We ran a fit to the RPA's screening (on r2SCAN's bands) on As3Hf2O12Rb (R-3c, #167) and found that its range-separation parameter of the model dielectric function is 1.29 Å⁻¹.
We ran r2SCAN meta-GGA on the (210) surface of NbSn (P213) (remark: perhaps lowered by a distortion) and found that its surface energy is 1.48 J m-2.
We ran r2SCAN meta-GGA on GdYAl (Pnma) (remark: the magnetic order is undecided) and found that its magnetic moment is 2.65 Bohr magnetons per atom.
When CuPrSe3Sr (Pnma, #62) is calculated with r2SCAN+rVV10, the D_calc is 5.71 g/cm^3 and the formation energy with respect to competing phases is -10 meV/atom.
When Cu2HgS2Se2Si (C2, #5) is calculated with HSE06 hybrid DFT, the theoretical direct gap Eg^dir is 1.23 eV and the theoretical band-gap energy (incl. SOC) is 1.22 eV.
When a neutral indium vacancy (VIn) in In4SbSe3 (I4/mmm, #139) is calculated with r2SCAN+rVV10, the net magnetic moment of the vacancy supercell relative to the pristine supercell is 0.00 Bohr magnetons.
We ran r2SCAN+rVV10 on Br6CaK4 (R-3c, #167) and found that its magnetic moment is 0.00 Bohr magnetons per atom.
We ran r2SCAN meta-GGA on Al3B2Ru4(100) (P4/mmm, #123) and found that its r2SCAN E_ads(H2O, molecular) is -0.77 eV.
When the (001) surface of Hf3ZnO (Cmcm) is calculated with r2SCAN meta-GGA, the surface energy is 2.04 J m-2.
When the (104) surface of Ti3Al5 (P4/mmm) is calculated with r2SCAN meta-GGA, the surface energy is 1.46 J m-2.
When the (112) surface of spinel Cu2GeO4 (I41/amd) is calculated with r2SCAN meta-GGA, the adsorption energy E_ads of H at the r2SCAN level is -1.54 eV.
We ran HSE06, as a correction to r2SCAN on the (100) surface of CsSnI3 (Pnma) (remark: about 0.4 eV more on a face of like energy) and found that its EA (HSE06) is 3.11 eV and its ionisation energy (IE) of the most stable crystal face calculated with HSE06 is 5.83 eV. In the lab, CsSnI3 (Pnma) shows an ionisation energy of 5.63 eV (powder, He I UPS after Ar sputtering).